DFT results

Q: What does PET-OMAD-S (machine-learned potential) give for Sc3In2GaN6 (C2/m, #12)?
A: The formation energy is -1.0 eV per atom.

Q: What does PBEsol give for B2 ScAg(110) (7.2 Å thick)?
A: The surface energy is 1.3 J/m².

Task: estimate the PET-OMat-S (machine-learned potential) result for neutral S on the W site in NbW2MoS8 (P-6m2, #187) (36-atom supercell, elemental reference states) (remark: doubtful: it includes the strain energy of another functional's geometry).
Answer: formation energy 6.2 eV

Q: What does PBE give for a neutral Ge-site vacancy (site 1 of 2) in Ge3SiO8 (P2/m, #10) (calculated in a cell of 48 atoms) (remark: doubtful: the moment doesn't fit the electron count, so bands are partly filled on this k-mesh)?
A: The net spin moment of the cell is 3.567 μB and the largest spin moment on one atom is 0.272 μB.

Task: estimate the PBE result for Li2PdO2(010) (Immm, #71) (5.7 Å thick).
Answer: theoretical band gap 0.9 eV

Task: estimate the rev-vdW-DF2 result for Ga2Se2Te (R-3m, #166).
Answer: formation energy -0.3 eV per atom

Task: estimate the PBE result for TiVO4 (I-4m2, #119).
Answer: net magnetic moment 0.2 μB per atom

Q: What does PBE give for Ga replacing Si in Si2CGe (P-4m2, #115) (Ga doping level: 12.5%)?
A: The density of states within about 0.4 eV of the Fermi level is 0.163 states/eV per atom.

Q: What does PBEsol give for Te replacing Cl in monoclinic KO3Cl (sublattice concentration 1/8)?
A: The net spin moment of the cell is 1 μB and the largest spin moment on one atom is 0.224 μB.

Task: estimate the BLYP result for β-Si3N4(0001) (4.4 Å thick).
Answer: theoretical smallest direct gap 1.306 eV
Measurements on bulk Si3N4 (Fd-3m) find a band gap of 5.05 eV.

Task: estimate the PET-OMAD-S+D3(BJ) (machine-learned potential) result for Cu4BrCl3 (P-43m, #215).
Answer: shear modulus (Hill average) 8.46 GPa, Young's modulus (Hill average) 24.37 GPa, highest zone-centre vibration of the computed cell 269.3 cm⁻¹, energy of mixing from CuCl and CuBr in the F-43m structure 1.102 meV/atom, Poisson's ratio (Hill average) 0.440 and longitudinal speed of sound in a polycrystal 3.999 km/s

Task: estimate the r2SCAN+D3(BJ) result for InGaPAs (Pmc2_1, #26).
Answer: theoretical band gap 1.0 eV

Q: What does PBEsol give for Li2GeO3(110) (Cmc2_1, #36) (9.5 Å thick)?
A: The ionization potential is 6.0 eV.

Task: estimate the PBE result for HgZnSeTe (R3m, #160) (remark: without LO-TO splitting).
Answer: highest zone-center phonon frequency 165 cm⁻¹

Task: estimate the PBEsol result for Al replacing Si in Ti2SiGe (Pmmm, #47) (Al doping level: 25%).
Answer: density of states within about 0.4 eV of the Fermi level 0.657 states/eV per atom

Task: estimate the rSCAN result for a sheet of 3R-MoS2 (R3m) (2 layers).
Answer: theoretical band gap 1.2 eV